Calculated properties

| Formula | Space group | Case | Theory | Remark | Result | lab value |
|---|---|---|---|---|---|---|
| CoCuScSn | F-43m, #216 | neutral Co monovacancy, 32-atom host supercell, chemical potentials taken from the elemental phases | r²SCAN | - | defect formation energy -0.5 eV | - |
| Cu2La2O5(010) surface | Pbam, #55 | slab thickness = 10.4 Å | PBEsol+DMFT | - | highest long-lived on-site d-electron moment in the paramagnetic (PM) phase 0.411 μ_B; instantaneous d-shell moment (maximum over sites) 0.913 μ_B; quasiparticle mass enhancement 1.905 | - |
| Pt2Cu13 | P-1 | (100) surface, 10.6 Å film | r²SCAN | - | surface energy σ 1.8 J m⁻² | - |
| AlNiTi2 | P4/mmm, #123 | neutral interstitial H atom, 32-atom host supercell, chemical potentials taken from the elemental phases | r²SCAN | - | defect formation energy -0.4 eV | - |
| Mo4V(100) surface | C2/m, #12 | slab thickness = 12.6 Å | HISS | - | vacuum work function 4.1 eV | - |
| Cu2Ga4NiSr(10-10) surface | R-3m, #166 | slab thickness = 5.9 Å | HSE06 | - | computed energy gap 0.0 eV | - |
| Sc2Pt9Bi | P4/mmm | - | r²SCAN | - | electronic DOS in a window of about ±0.4 eV centered on the Fermi energy 0.487 states/eV per atom | - |
| As2LaU | P4/mmm, #123 | - | SevenNet-0 (machine-learned potential) | - | minimum optical phonon frequency ω_min at the Γ point (imaginary modes negative) 58.21 cm⁻¹ | - |
| Au2Zn4Zr3 | C2/m, #12 | - | r2SCAN+SOC | doubtful: it includes the strain energy of another functional's geometry | heat of formation -0.5 eV atom⁻¹ | - |
| CsIO6Pd | P312, #149 | neutral interstitial Cs, 27-atom host supercell, chemical potentials taken from the elemental phases | PBEsol | - | defect formation energy -1.4 eV | - |
| S3Sb4SeTe2 | Cm, #8 | Si-on-Sb substitution (next to 6 Te), 1/12 substitution | r2SCAN+D3(BJ) | - | computed gap between the highest occupied and lowest unoccupied levels 0.000 eV | - |
| Hf2Mo2C3 | C2/m | (001) surface, 5.2 Å film | PET-MAD-S 1.6 (machine-learned potential) | - | surface energy σ 2.4 J m⁻² | - |
| Al3GaN4 | P3m1, #156 | neutral N monovacancy (site 4 of 4), 32-atom supercell | r²SCAN | doubtful | net spin magnetization integrated over the cell 0.188 μ_B; highest spin moment of any atom 0.013 μ_B | - |
| La2Pt4AlGe3 | P-4m2 | neutral Pt vacancy (site 3 of 3), 30-atom cell | r²SCAN | - | electronic DOS in a window of about ±0.4 eV centered on the Fermi energy 0.533 states/eV per atom | - |
| GeTa2(101) surface | I4/mcm, #140 | slab thickness = 6.0 Å | HISS | - | computed energy gap 0.0 eV | bulk GeTa2 (phase not stated): band gap 0 eV (a metal, no gap) |
| TaVGe | Pnma | (010) surface, 6.8 Å film | r2SCAN+D3(BJ)-ATM | - | surface energy σ 3.0 J m⁻² | - |
| Ba4ClSbTe2(100) surface | I4/mmm, #139 | slab thickness = 10.3 Å | r²SCAN | - | E_vac − E_VBM 3.2 eV | - |
| BiSbSeTe2 | R-3m | - | r2SCAN+D3(BJ) | - | heat of formation -0.3 eV atom⁻¹ | - |
| Pt5Ti3(110) surface | P4/mmm, #123 | slab thickness = 11.7 Å | PBEsol | - | surface energy σ 1.7 J m⁻² | - |
| Ag5Zr | P4/mmm, #123 | Mg-on-Ag substitution (site 3 of 3), 1/20 substitution | r²SCAN | - | lattice parameter along the a axis 2.980 Å; c-axis lattice parameter 12.28 Å; average of the 12 shortest interatomic distances from the doping site 2.995 Å; per-atom volume change ΔV/V0 0.428 % | - |
| Cd2HfO6Sn | P21/c, #14 | - | r²SCAN | - | mean nearest-neighbour (NN) distance of tin for a coordination number of 6 2.069 Å; mean nearest-neighbour (NN) distance of hafnium for a coordination number of 6 2.078 Å | - |
| TiO2 (titanium dioxide) | Pnma, #62 | - | r²SCAN | - | computed energy gap 3.5 eV | TiO2 (anatase, I41/amd): band gap 3.3 eV (powder, UV-vis diffuse reflectance) |
| AlS2Sn(11-20) surface | R-3m, #166 | slab thickness = 3.5 Å | HSE06 | - | vacuum work function 4.9 eV | - |
| B1 aluminum nitride | - | Au-on-Al substitution, 1/16 substitution | HISS | - | computed max. energy gap near EF 2.697 eV; computed gap between the highest occupied and lowest unoccupied levels 2.296 eV; net spin magnetization integrated over the cell 2 μ_B; highest spin moment of any atom 0.884 μ_B | undoped AlN (P63mc): band gap 6.1 eV |
| Co2ScTi(110) surface | Fm-3m, #225 | slab thickness = 6.4 Å | LDA | - | highest spin moment of any atom 0.001 μ_B | - |
| Ag5Al | P4/mmm | neutral Ag vacancy (site 3 of 3), 24-atom cell | optB86b-vdW | - | electronic DOS in a window of about ±0.4 eV centered on the Fermi energy 0.301 states/eV per atom | - |
| L10 CoPt | P4/mmm | Sn substituting for Pt, 1 in 16 | r²SCAN | - | energy of substitution 0.5 eV | - |
| Co4Fe(100) surface | I4/m, #87 | slab thickness = 9.4 Å | r²SCAN | - | electronic DOS in a window of about ±0.2 eV centered on the Fermi energy 0.792 states/eV per atom; spin polarization ratio near the Fermi energy -68.01 %; highest spin moment of any atom 3.149 μ_B | - |
| beta-MoB2 | R-3m | Pb substituting for Mo, 1 in 8 | mBEEF | doubtful: it includes the strain energy of another functional's geometry | energy of substitution 7.1 eV | - |
| ZrSnSe4 | I-4 | - | HSEsol | - | computed max. energy gap near EF 1.680 eV; computed gap between the highest occupied and lowest unoccupied levels 1.680 eV | - |
| SrHN | Cmcm | (001) surface, 10.8 Å film | r²SCAN | - | E_vac − E_VBM 2.7 eV | - |
| Ca2PbI6 | P-31m | sheet, 1 layer | HSE06+D3 | - | electron effective mass m* 0.69 m0 | - |